Task: estimate the PBEsol-1/2 result for hexagonal CuGeLa₃Se₇ (space group P6₃, #173) (on the r2SCAN+rVV10 structure).
Answer: calculated Eg^dir 1.93 eV
Experiment gives it a band gap of 2.0 eV (hexagonal, approximate value).

Task: estimate the r2SCAN0 result for 1T-TiSe2 (space group P-3m1).
Answer: calculated Eg^dir 1.33 eV
As measured, TiSe2 (P-3c1) has a band gap of 0.09 eV (film, 3 layers, 10 K, ARPES).